Calculated properties

Cd7S2Se5 (R-3m, rhombohedral)
functional: DFT (PBE)
density: 6.456 g/cm³
mean distance to the nearest neighbour: 2.827 Å
lattice constant a: 4.012 Å
lattice constant c: 68.97 Å
mean distance from the Cd site to its 6 nearest neighbours: 2.840 Å

Ta4FeS8 (F-43m, cubic)
functional: DFT-LDA
magnetic moment: 0.31 μB/atom

In (C2/m, monoclinic)
functional: DFT (PBE)
density: 6.914 g/cm³
mean distance to the nearest neighbour: 3.128 Å
lattice constant a: 3.237 Å
lattice constant b: 5.701 Å
lattice constant c: 3.128 Å
β of the conventional cell: 107.2 °
observed: In (A6, I4/mmm): density 7.31 g/cm³ (298 K)

Mg2ZnO3 (P-3m1), -1% biaxial strain in the (11-20) plane
functional: PBEsol+D3
electron effective mass: 0.31 m_e

PdAuSn8 (C222, orthorhombic), (001) plane strained biaxially by -0.75%
functional: PET-OMat-S (machine-learned potential)
energy relative to the unstrained cell: 0.811 meV/atom
mean in-plane stress, positive in tension: -0.652 GPa

SnSO4 (Pnma, orthorhombic)
functional: AM05
theoretical band gap: 3.96 eV

Zr3TiO8 (I-42m), +1% biaxial strain in the (001) plane
functional: DFT (PBE)
volume: 11.5 Å³/atom

NbAl (Cmmm, orthorhombic)
functional: DFT-LDA
theoretical band gap: 0.00 eV

Ga5AlP6 (Pm, monoclinic), (001) plane strained biaxially by +1.5%
functional: HSE06@PBE
theoretical smallest direct gap: 2.171 eV

Sr2MnReBi4 (I-4m2, tetragonal)
functional: DFT-LDA
theoretical band gap: 0.00 eV

corundum-type In2O3, (0001) plane strained biaxially by +2%
functional: DFT (PBE)
strain normal to the (0001) plane: -1.925 %

HfNbN2 (P4/mmm, tetragonal)
functional: DFT (PBEsol)
bulk modulus: 310 GPa

trigonal Te (P3221)
functional: rev-vdW-DF2
energy relative to the Pm-3m structure: -27.77 meV/atom

L12 PdCu3
functional: DFT (PBEsol)
volume: 12.2 Å³/atom
observed: volume 12.56 Å³/atom (diffraction)

PtPdSi2 (Pmc21), +2.4% biaxial strain in the (010) plane
functional: SevenNet-0 (machine-learned potential)
volume: 15.6 Å³/atom

TiFeSb (F-43m)
functional: DFT (PBEsol)
magnetic moment: 0.32 μB/atom

MoTiV2O8 (Cm)
functional: DFT (PBE)
density of states within about 0.4 eV of the Fermi level: 0.441 states/eV per atom
spin polarisation near the Fermi level: 62.39 %
largest spin moment on one atom: 1.281 μB

Pt3Fe (C2/m, monoclinic)
functional: DFT-LDA
density of states within about 0.2 eV of the Fermi level: 1.138 states/eV per atom
mean Fermi velocity: 3.274 10⁵ m/s
spin polarisation near the Fermi level: -27.31 %
largest spin moment on one atom: 3.123 μB
observed: Pt3Fe (Cu3Au type, Pm-3m): ordered moment 3.3 μB (for Fe, atomically ordered, neutron diffraction)

TiS2 (P63mc), on the lattice of SnS2
functional: r2SCAN+D3(BJ)
electron effective mass: 0.51 m_e
observed: TiS2 (C6 (CdI2 type), P-3m1): electron mass 1.5 m_e (9e+20 carriers per cm³, 298 K, n-type, slightly Ti-rich)

PtCu3 (Pm-3m)
functional: DFT-LDA
volume: 11.9 Å³/atom

Na3AlP2 (C2/c, monoclinic)
functional: HSE06@PBE
theoretical smallest direct gap: 2.342 eV

B2 RuTi (Pm-3m)
functional: SevenNet-l3i5 (machine-learned potential)
longitudinal speed of sound in a polycrystal: 6.262 km/s
transverse speed of sound in a polycrystal: 2.829 km/s
elastic Debye temperature: 388.0 K

Na3AgH4O4 (Cm, monoclinic)
functional: RPBE
remark: doubtful: it includes the strain energy of another functional's geometry
formation energy: -0.96 eV/atom

LiCaN (Pnma, orthorhombic), (001) plane strained biaxially by -1%
functional: vdW-DF
theoretical band gap: 1.52 eV